Ni<sub>5</sub>H (space group No. 87) | DFT (r2SCAN) | calculated band gap 0.0 eV
NbCl<sub>5</sub> (space group No. 2) | r²SCAN+rVV10 | atomic volume 26 Å3/atom [measured: NbCl5 (C2/m): volume = 26.79 Å³/atom (diffraction)]
ReMn<sub>6</sub>N<sub>2</sub>H<sub>7</sub> (space group No. 225) | r²SCAN+rVV10 | maximum atomic magnetic moment μ<sub>max</sub> 3.56 Bohr magnetons | magnetization 0.00 T | spin polarization ratio at the Fermi energy (absolute value) 0.0 % | energy by which FM order is favored over the best competing order -202 meV per magnetic atom
BeTiN<sub>2</sub> (space group No. 156) | r²SCAN+rVV10 | formation energy per atom -1.5 eV/atom
TlSbO<sub>3</sub> (space group No. 214) | r²SCAN+rVV10 | magnetic moment per atom 0.0 μB per atom
Ni2MnGa (space group I4/mmm) | DFT (PBE) | formation energy per atom -0.3 eV/atom [measured: Ni2MnGa (Fm-3m): formation enthalpy = -119.2 kJ/mol, or -0.3089 eV/atom (298 K, direct reaction calorimetry)]
RbClO<sub>4</sub> (space group No. 141) | DFT (PBE) | volumetric mass density 2.86 g/cm³ | energy relative to the most stable decomposition products 31 meV/atom | cohesive energy (E<sub>coh</sub>) 3.08 eV/atom [measured: RbClO4 (Pnma): density = 3.01 g/cm³]
LiGeN<sub>2</sub> (space group No. 33) | hybrid DFT (HSE06) | formation energy per atom 0.0 eV/atom
defect chalcopyrite HgIn<sub>2</sub>Se<sub>4</sub> | r²SCAN+rVV10 | calculated band gap 1.0 eV [measured: band gap = 1.58 eV (experimental column of Table 2)]
CoFeF<sub>6</sub> (space group No. 2) | r²SCAN+U | maximum atomic magnetic moment μ<sub>max</sub> 4.05 Bohr magnetons | magnetization 0.00 T | energy by which FM order is favored over the best competing order -184 meV per magnetic atom
LiNiMnO<sub>4</sub> (space group No. 74) | DFT (r2SCAN) | magnetic moment per atom 0.0 μB per atom
PbHgF<sub>4</sub> (space group No. 141) | hybrid DFT (HSE06) | calculated E<sub>g</sub> (direct) 3.97 eV
CuMnF4 (space group I4/mcm), compare: mixture | DFT-LDA | volume V calculated within the local density approximation (LDA) 10.42 Å3/atom | energy of formation ΔE<sub>f</sub> (DFT-LDA) -1.968 eV/atom | largest magnetic moment on any atom from DFT-LDA 4.05 Bohr magnetons
Ni9Sn (space group P4/mmm), u: 7.8, double counting: fixed, kelvin: 600 | PBEsol+DMFT at 600 K with U = 7.8 eV and a fixed double counting | relative DMFT spectral weight of the magnetic ions at the poorer gap edge (taken as 0 for no gap or a gap set by a wide band) 0.0 %
Y<sub>3</sub>Sb (space group No. 194) | DFT (PBE) | formation energy per atom -0.5 eV/atom
YNi4B (space group P6/mmm) | DFT (r2SCAN) | bulk modulus B<sub>0</sub> 174 GPa
TlMgPS<sub>4</sub> (space group No. 82) | r²SCAN+rVV10 | atomic volume 24 Å3/atom
CsLiMgI4 (space group I222) | DFT (r2SCAN) | atomic volume 46 Å3/atom
W<sub>6</sub>OsBe (space group No. 200) | DFT (r2SCAN) | magnetic moment per atom 0.0 μB per atom
BaCoIO<sub>6</sub> (space group No. 149) | DFT (PBE) | atomic volume 15 Å3/atom
CuI-V | r²SCAN+D3 | magnetic moment per atom 0.0 μB per atom
CoGa<sub>4</sub> (space group No. 229) | DFT (r2SCAN) | atomic volume 17 Å3/atom
double perovskite Ca<sub>2</sub>MgWO<sub>6</sub> | hybrid DFT (HSE06) | calculated band gap 4.9 eV
Mg2CrO4 (space group Fd-3m) | DFT (PBE) | maximum atomic magnetic moment μ<sub>max</sub> 1.49 Bohr magnetons | magnetization 0.00 T | energy by which FM order is favored over the best competing order -3 meV per magnetic atom
Y3Sc3CoPd2 (space group P-62m) | DFT (PBE) | atomic volume 22 Å3/atom
ordered Sr<sub>0.5</sub>Ca<sub>2.5</sub>P<sub>2</sub> (space group No. 164) | hybrid DFT (HSE06) | calculated E<sub>g</sub> (direct) 2.76 eV | volumetric mass density 2.48 g/cm³
Ge<sub>2</sub>As<sub>2</sub>Te (space group No. 36) | r²SCAN+rVV10 | magnetic moment per atom 0.0 μB per atom
KCuHfS<sub>3</sub> (space group No. 63) | DFT (PBE) | magnetic moment per atom 0.0 μB per atom
K2SeBr6 (space group P-3) | G0W0 with spin-orbit coupling | calculated band gap 3.2 eV
Rb<sub>2</sub>Ba<sub>2</sub>(O<sub>2</sub>)<sub>3</sub> (space group No. 199) | DFT (r2SCAN) | formation energy per atom -1.6 eV/atom
CsPt<sub>2</sub>Se<sub>3</sub> (space group No. 166) | r²SCAN+rVV10 | calculated band gap 1.2 eV
KCaBr3 (space group Pm-3m) | G0W0 with the Bethe-Salpeter equation (from r²SCAN) (remark: estimated for the indirect exciton, with the direct one at 6.36 eV) | calculated optical bandgap at the G0W0/BSE level 6.03 eV